First-principles data

* orthorhombic MgCuPCl in Pmm2, #25, +1.5% uniaxial strain along [100], other dimensions held: PBEsol electronic DOS in a window of about ±0.2 eV centered on the Fermi energy 0.271 states/eV per atom, mean carrier speed at the Fermi energy 4.646 10⁵ m/s
* rhombohedral ScLuO₃ in R-3c, #167: PBEsol E_f -3.39 eV per atom
* 6H-SiC, started as P63mc (form 1): r²SCAN E_f -0.36 eV per atom; vs expt.: formation enthalpy = -65.2 kJ/mol, or -0.338 eV/atom (6H, 298 K)
* cubic AlSb, +3% biaxial strain in the (111) plane: PBEsol volume per atom 30.6 Å³ per atom; vs expt.: unstrained AlSb (F-43m): volume = 28.86 Å³/atom (diffraction)
* MgPb2S2Se in Imm2, +1% biaxial strain in the (100) plane: MACE-MPA-0 (machine-learned potential) volume per atom 25.6 Å³ per atom
* trigonal Bi₃Te₂Se in P3m1, #156: PET-MAD-S 1.6+D3(BJ) (machine-learned potential) wavenumber of the lowest-lying optical phonon at the Brillouin zone centre (negative if imaginary) 15.24 cm⁻¹
* Hf5CuSn3 in P63/mcm: r²SCAN electronic DOS in a window of about ±0.4 eV centered on the Fermi energy 0.674 states/eV per atom
* trigonal CdZn₅O₆ in P3m1, #156, at 16 GPa: PBE lattice parameter a 3.202 Å, cell length c 15.93 Å, mass density 6.284 g/cc, ⟨dNN⟩ 1.947 Å, shortest center-to-vertex distance in the Cd coordination polyhedron 2.121 Å, first-shell Cd bond distance (max.) 2.153 Å
* monoclinic ordered Si₀.₅Ge₀.₅ in Cm, #8, -1.5% uniaxial strain along [100]: LDA volume per atom 20.7 Å³ per atom
* monoclinic Ge₆TeSe₅ in Cm, #8, -1.2% uniaxial strain along [001]: PBEsol first-shell Te bond distance (max.) 2.992 Å, avg. transverse strain εT 0.389 %
* monoclinic ordered SnS₁.₅Se₀.₅ in Cm, #8, +1.2% biaxial strain in the (100) plane: PBE+D3(BJ) volume per atom 23.7 Å³ per atom
* L12 Pd3Fe in Pm-3m: r2SCAN+rVV10 magnetic moment per atom 1.10 Bohr magnetons per atom; vs expt.: saturation moment per atom = 1.09 μB (experimental moment per formula unit)